DFT results

r2SCAN run on tetragonal Pt2CoAl2 in I4/mmm finished: net moment = 0.39 μB per atom
r2SCAN run on tetragonal FeNi5 in P4/mmm, +3% biaxial strain parallel to (001), zero out-of-plane strain finished: net moment = 1.07 μB per atom
HSEsol run on KCo2S2 in I4/mmm finished: net moment = 1.00 μB per atom
PBEsol run on monoclinic Co2Ni3Pd3 in P2/m, under uniaxial strain of -2% in the [010] direction finished: net moment = 0.81 μB per atom
PBEsol+SOC run on γ′-TiCo3, under uniaxial strain of -1.5% in the [111] direction finished: net moment = 0.13 μB per atom
mBJ run on rhombohedral Ba2LaRuO6 in R-3, uniaxial strain ∥ [0001]: +3%, transverse dimensions constant finished: net moment = 0.30 μB per atom
HSE06 run on tetragonal Zr2FeIr2CoAl2 in P-4m2, under uniaxial strain of +0.5% in the [001] direction finished: net moment = 0.12 μB per atom
HSE06 run on Mn2AlB2 MAB phase, under biaxial strain of -2.4% in the (100) plane finished: net moment = 0.20 μB per atom
PBEsol run on tetragonal Fe2CuCo2NiGa2 in P-4m2 finished: net moment = 0.91 μB per atom
rMS-RPBEl run on orthorhombic MnBAsO in Pmc2_1, external pressure of 12 GPa finished: net moment = 0.00 μB per atom
PBEsol+SOC run on SrMnGe in P4/nmm finished: net moment = 0.73 μB per atom
rSCAN run on orthorhombic Ba4TiRuO8 in Cmmm, under uniaxial strain of -1.5% in the [010] direction finished: net moment = 0.14 μB per atom
HISS run on rhombohedral NiCo2HfO6 in R3, under biaxial strain of +1.6% in the (0001) plane finished: net moment = 0.20 μB per atom
PBEsol run on tetragonal MgFePd6 in P4/mmm, under biaxial strain of -2% in the (001) plane finished: net moment = 0.50 μB per atom
rVV10 run on VSn4Te10 in P-3m1, -2% uniaxial strain along [11-20] finished: net moment = 0.12 μB per atom
PBEsol run on LaNi2S4 in I41/a finished: net moment = 0.13 μB per atom
r2SCAN run on tetragonal Y4Rh2Co2BC in I4/mmm, under uniaxial strain of -1.5% in the [001] direction finished: net moment = 0.21 μB per atom
HSE06 run on monoclinic Ta3MnO8 in Cm, cell parameters taken from V3MnO8 finished: net moment = 0.33 μB per atom
SOGGA run on tetragonal MnGaGe in P4/nmm finished: net moment = 0.57 μB per atom [experiment: saturation moment per atom = 0.5533 μB (4.2 K, saturation magnetization)]
LDA+U run on LiMgFeO3 in Imm2, -0.75% uniaxial strain along [001] finished: net moment = 0.00 μB per atom
WC run on orthorhombic CsLiFeS2 in Cmme, magnetic moments in a 120° spiral finished: net moment = 0.00 μB per atom
TPSS run on monoclinic TiMnO4 in P2_1/c, under biaxial strain of +2% in the (001) plane finished: net moment = 0.00 μB per atom
PBEsol run on rocksalt CoO in Fm-3m, under biaxial strain of -1.6% in the (110) plane (remark: not the ground state) finished: net moment = 1.34 μB per atom
r2SCAN run on cubic Co7Al in Fm-3m, +2.25% biaxial strain parallel to (001), zero out-of-plane strain finished: net moment = 1.45 μB per atom
r2SCAN run on FeB in Pnma, spins ferromagnetic finished: net moment = 0.89 μB per atom [experiment: FeB (Pnma): net moment = 0.55 μB/atom (from magnetic isotherms, on a polycrystal)]
LDA run on Ni5Ag4 in I4/mmm finished: net moment = 0.21 μB per atom
r2SCAN run on rhombohedral GaCoF6 in R-3, cell parameters taken from CrCoF6 finished: net moment = 0.50 μB per atom
r2SCAN run on trigonal Co2AuCu2In in P3m1 finished: net moment = 0.49 μB per atom
v2-sregTM run on hexagonal FeSe in P6_3/mmc finished: net moment = 1.02 μB per atom
LDA run on CrNi6Sn in P4/mmm, +2% uniaxial strain along [001] finished: net moment = 0.22 μB per atom
PBEsol run on monoclinic Cr3Pt7 in C2/m finished: net moment = 0.77 μB per atom [experiment: Cr0.3Pt0.7 (phase not stated): saturation moment per atom = 0.52 μB (20 K, ordered alloy)]
r2SCAN run on Mn3Co3Pt2Ni2 in P4mm finished: net moment = 1.58 μB per atom